DFT results

Q: What does MACE-MPA-0+D3(BJ) (machine-learned potential) give for a nanosheet of BSb?
A: The lowest zone-center optical phonon frequency (negative if imaginary) is 258.9 cm⁻¹.

Q: What does RPBE give for InSc2BN4 (space group Cm) ((010) in-plane biaxial strain of -0.75%) (remark: doubtful: this method may have relaxed the cell to another structure than the given one)?
A: The average electron effective mass is 0.33 m_0.

Q: What does r2SCAN give for Hf8N5 (space group P-4m2) (+3.6% uniaxial deformation along [001])?
A: The DOS near EF (about ±0.4 eV) is 0.413 states/eV per atom and the stress along the uniaxial loading direction (positive for tension) is 9.702 GPa.

As measured, C (R-3m) has a = 2.46, c = 10.06 Å (graphite, rhombohedral). As measured, C (fcc) has a density of 3.515 g/cm³.
Task: estimate the rev-vdW-DF2 result for 3R graphite (C) (initial structure: R-3m).
Answer: unit-cell edge length a 2.466 Å, c-axis lattice parameter 9.891 Å, density 2.298 g/cc, mean nearest-neighbour distance 1.424 Å and shortest interatomic distance involving C 1.424 Å

Q: What does MACE-MPA-0 (machine-learned potential) give for Mg4Zn3O7 (space group R-3m)?
A: The average volume per atom is 9.9 Å³ per atom.

Q: What does HSE06 give for a nanosheet of Bi2ScSbSe2Te4 (ε_biax = +1.5% in plane)?
A: The calculated bandgap energy is 1.27 eV.

Task: estimate the PBEsol result for In3Ga2Sb5 (space group R3m) ((0001) in-plane biaxial strain of -2%).
Answer: calculated bandgap energy 0.00 eV

Q: What does MACE-MPA-0 (machine-learned potential) give for anti-K2NiF4-type Ca4As2O (-1% uniaxial deformation along [001])?
A: The strain energy is 0.644 meV/atom and the stress along the uniaxial loading direction (positive for tension) is -0.896 GPa.

Q: What does PBE give for Ti2TaNbSi8 (space group Cm)?
A: The DOS near EF (about ±0.4 eV) is 0.403 states/eV per atom.

Task: estimate the PBE+D4 result for CdZnSe2 (space group R3m).
Answer: average volume per atom 25.6 Å³ per atom

As measured, RuAl (Pm-3m) has a volume of 13.39 Å³/atom (diffraction).
Task: estimate the PET-OMat-S (machine-learned potential) result for B2 RuAl (space group Pm-3m).
Answer: average volume per atom 13.6 Å³ per atom

When ZnSe (P63mc) is measured, the band gap is 2.83 eV (wurtzite).
Q: What does GW (G0W0 from PBE) give for wurtzite ZnSe?
A: The calculated bandgap energy is 2.41 eV.

Task: estimate the PBEsol result for CrNbN2 (space group R-3m) (at 5 GPa).
Answer: dilatation ΔV/V -1.621 %

Q: What does PBE give for GeSiC2 (space group P-4m2) (remark: without LO-TO splitting)?
A: The top zone-centre optical mode is 762 cm⁻¹.

Q: What does LDA give for CoPtSi4 (space group P4/mmm)?
A: The average volume per atom is 13.9 Å³ per atom.

Measurements on WSSe (P3m1) find an optical gap of 1.9 eV (film, 1 layer, 0 K, photoluminescence).
Q: What does GFN1-xTB (tight binding) give for WSSe (space group P-6m2) (at a pressure of 3 GPa)?
A: The calculated bandgap energy is 0.86 eV.

Task: estimate the MACE-MPA-0 (machine-learned potential) result for CuPt-ordered GaAlAs2 (space group R3m).
Answer: average volume per atom 23.5 Å³ per atom

Task: estimate the PBE+D4 result for Al2PAs (space group R3m) ((11-20) in-plane biaxial strain of -3.6%).
Answer: strain energy 29.38 meV/atom and mean in-plane stress σ∥ (positive = tensile) -6.150 GPa

Task: estimate the PBEsol result for CoFe (space group Amm2) (+2.4% biaxial strain in (100), no Poisson relaxation) (remark: doubtful).
Answer: strain energy 18.44 meV/atom

Q: What does optB88-vdW give for SnGeTe2 (space group Pmn21) (+1.6% biaxial strain in (010), no Poisson relaxation)?
A: The strain energy is 3.438 meV/atom and the mean in-plane stress σ∥ (positive = tensile) is 1.046 GPa.

Task: estimate the PET-OMat-S (machine-learned potential) result for NaAg2PS4 (space group I-42m).
Answer: elastic stiffness c44 16.58 GPa, Poisson's ratio (Voigt–Reuss–Hill average) 0.334, isotropic aggregate VP 4.155 km/s, vt (polycrystal) 2.075 km/s and Debye temperature from elastic constants 244.0 K

Q: What does mBJ give for AgHZnP2O7 (space group P-1)?
A: The calculated minimum vertical band gap is 4.377 eV.

Task: estimate the AM05 result for Sr2HfSnO6 (space group C2/m) ((001) in-plane biaxial strain of -1%).
Answer: average volume per atom 13.3 Å³ per atom

Task: estimate the PBE result for WHf4C5 (space group R-3m).
Answer: DOS near EF (about ±0.2 eV) 0.202 states/eV per atom